* Nb5CrMn4 [P4/mmm]: DFT-r2SCAN volume 14 Å^3/atom
* Zr2Se3 [Cc]: DFT-r2SCAN volume 23 Å^3/atom
* Sc3Ag2Zn [P4/mmm]: DFT-r2SCAN volume 19 Å^3/atom
* PaNp2O6 [Immm]: r²SCAN+U volume 14 Å^3/atom
* La3Ni2RhPt6 [R-3m]: DFT-r2SCAN volume 18 Å^3/atom
* MgHfAgIn [P4mm]: DFT-r2SCAN volume 20 Å^3/atom
* LiCuP3O9 [P2_12_12_1]: r²SCAN+U volume 11 Å^3/atom; vs measured: volume 10.97 Å³/atom (diffraction)
* SrPdZnGe2 [I-4m2]: DFT-r2SCAN volume 20 Å^3/atom
* CsMn(SeO4)2 [C2/m]: DFT-r2SCAN volume 17 Å^3/atom
* ScZr2Se [Cmcm]: DFT-r2SCAN volume 21 Å^3/atom
* YNi2Cu [R-3m]: DFT-r2SCAN volume 14 Å^3/atom
* Cs2CeThSe4 [P2/m]: r²SCAN+rVV10 volume 34 Å^3/atom
* Mg6Ga2N [Fm-3m]: DFT-r2SCAN volume 18 Å^3/atom
* Fe3As [Pm-3m]: DFT-r2SCAN volume 13 Å^3/atom
* BaAg6Sn6 [Immm]: DFT-r2SCAN volume 23 Å^3/atom
* In2GeTe4 [I-42m]: r²SCAN+rVV10 volume 36 Å^3/atom
* Pd2CuGa [I4/mmm]: DFT-r2SCAN volume 14 Å^3/atom
* CaBi2InO6 [R3]: DFT-r2SCAN volume 15 Å^3/atom
* Ce2PuSb2N2 [C2/m]: DFT-r2SCAN volume 23 Å^3/atom
* Zr2Pd3Au [P4mm]: DFT-r2SCAN volume 18 Å^3/atom
* Sr5YSe6 [C2/m]: r²SCAN+rVV10 volume 29 Å^3/atom
* Y5Ru3Ga2 [I2_13]: DFT-r2SCAN volume 22 Å^3/atom
* K2PdBr4Cl2 [C2/m]: r²SCAN+rVV10 volume 28 Å^3/atom
* C13H10BrN3O [P-1]: r²SCAN+rVV10 volume 10 Å^3/atom
* DyAlGe [Cmcm]: DFT-r2SCAN volume 20 Å^3/atom
* TiPt6Cu3 [P2_1/m]: DFT-r2SCAN volume 14 Å^3/atom
* Sc5Hf3 [Pmm2]: DFT-r2SCAN volume 24 Å^3/atom
* La2AuIn [P4/mmm]: DFT-r2SCAN volume 29 Å^3/atom
* La6PtP2S3 [C2/m]: r²SCAN+rVV10 volume 26 Å^3/atom
* Zr4Ga3 [P6/mmm]: DFT-r2SCAN volume 19 Å^3/atom
* Rb3Er3PuS8 [R-3m]: r²SCAN+rVV10 volume 28 Å^3/atom
* SrCoOSe [P6_3mc]: DFT-r2SCAN volume 20 Å^3/atom